Simulation summary

| Crystal | Symmetry | Case | Functional | Remark | Result | lab value |
|---|---|---|---|---|---|---|
| Al4Cu | P-6m2 | - | WC | - | DOS near EF (about ±0.2 eV) 0.415 states/eV per atom | - |
| CrIr3 | Pm-3m | - | SCAN | - | DOS near EF (about ±0.2 eV) 0.665 states/eV per atom; mean magnitude of the group velocity on the Fermi surface 5.906 10⁵ m/s; spin polarization ratio near the Fermi energy 38.44 %; largest local magnetic moment (spin contribution) 2.316 μB | - |
| N5Nb2TaV2 | P3m1 | - | SevenNet-l3i5 (machine-learned potential) | - | lowest ω_opt(Γ) (< 0 if imaginary) 30.92 cm⁻¹ | - |
| La2O4SeTeY2 | Amm2 | +1% (001) biaxial strain | LC-ωPBE | - | calculated energy band gap 7.31 eV | - |
| AuCuGeMnSe4 | I-4 | - | PET-OMat-S (machine-learned potential) | doubtful: the cell and its end members may not have kept one structure | alloy formation enthalpy from the I-42m parent compounds Cu2MnGeSe4 and Au2MnGeSe4 0.855 meV/atom | - |
| YWN3 | P21/m | - | DFT (r2SCAN) | - | calculated direct gap Eg,dir 1.693 eV | - |
| BeMgSb4Sn2 | I-42m | - | PET-OMat-S+D3(BJ) (machine-learned potential) | - | cell volume per atom 30.7 Å³ per atom | - |
| K2SnSrTe4 | I-42m | under uniaxial strain of +1.5% in the [100] direction, other dimensions fixed | HISS+SOC | - | calculated energy band gap 1.89 eV | - |
| Pb4SSr2Te5 | C2/m | - | DFT (PBEsol) | doubtful | ε∞ (isotropic average) 15.81; long-wavelength refractive index n∞ averaged over polarisation directions 3.976 | - |
| Mo2Ti2V | R-3m | - | HISS | - | calculated energy band gap 0.00 eV | - |
| rock-salt CaO | Fm-3m | +2% biaxial strain in the (110) plane | DFT (LDA) | - | cell volume per atom 13.5 Å³ per atom | unstrained CaO (Fm-3m): volume 13.95 Å³/atom (298 K, diffraction) |
| LaMgNO | P4/mmm | - | HSE12s | - | calculated direct gap Eg,dir 1.743 eV | - |
| ordered In0.2Al0.8N | R-3m | -1.6% (0001) biaxial strain | PET-OMat-S+D3(BJ) (machine-learned potential) | - | cell volume per atom 8.8 Å³ per atom | - |
| MgHfGa6 | P4/mmm | - | N12 | - | formation energy per atom -0.32 eV per atom | - |
| tungstia | P-42_1m | +0.75% (001) biaxial strain | MACE-MPA-0 (machine-learned potential) | doubtful | lowest ω_opt(Γ) (< 0 if imaginary) 18.93 cm⁻¹ | - |
| Rb2PdF6 | P-3m1 | at 5 GPa | DFT (r2SCAN) | without LO-TO splitting | ω_max(Γ) 607 cm⁻¹ | - |
| MgCdSi2Sb4 | I-4 | - | DFT (PBEsol) | - | calculated energy band gap 0.60 eV | - |
| HgMg2S3 | Cc | - | PBEsol+D3 | - | cell volume per atom 22.9 Å³ per atom | - |
| OSe2VY | C2/m | - | DFT (PBEsol) | - | formation energy per atom -1.87 eV per atom | - |
| CaZn4Se4Te | Imm2 | - | GW (G0W0 from HSE06) | - | calculated energy band gap 2.46 eV | - |
| ordered GaAs0.5Sb0.5 | P3m1 | ε_[11-20] = +1.2%, uniaxial | DFT (PBEsol) | - | calculated energy band gap 0.00 eV | unstrained GaAs0.5Sb0.5 (alloy, F-43m): band gap 0.81 eV |
| BrCl3F4K2Ti2 | I4mm | - | DFT (LDA) | - | net spin moment 0.17 μB/atom | - |
| AlBa2BrO3 | P4/nmm | - | PBEsol+D3(BJ) | - | electron band mass 0.47 m_e | - |
| AgCaCu4 | F-43m | - | DFT (r2SCAN) | - | λep 0.271; electronic mean free path at T = 300 K 13.15 nm | - |
| fluorite-type nickel disilicide | - | ε_[110] = +3%, uniaxial | BEEF-vdW | - | cell volume per atom 13.6 Å³ per atom | unstrained NiSi2 (Fm-3m): volume 13.17 Å³/atom (diffraction) |
| CdSnSTe | Cm | - | DFT (PBEsol) | - | cell volume per atom 30.1 Å³ per atom | - |
| hcp elemental lead | P6_3/mmc | initially HCP | BEEF-vdW | doubtful | ΔE vs. FCC 12.30 meV/atom | - |
| Cd5S2Se2Te | I-4m2 | - | DD-PBE0+SOC | - | calculated direct gap Eg,dir 1.157 eV | - |
| Mn3Rh | Pm-3m | +2.25% (001) biaxial strain, out-of-plane dimension fixed | hybrid DFT (HSE06) | - | net spin moment 1.91 μB/atom | - |
| WZr3C4 | Amm2 | - | TM | - | formation energy per atom -0.09 eV per atom | - |
| AsAu2Ca4P | P2/m | - | DFT (r2SCAN) | - | formation energy per atom -1.05 eV per atom | - |
| Mg2CdZnSe4 | R3m | - | DFT (r2SCAN) | - | lowest ω_opt(Γ) (< 0 if imaginary) 23.53 cm⁻¹ | - |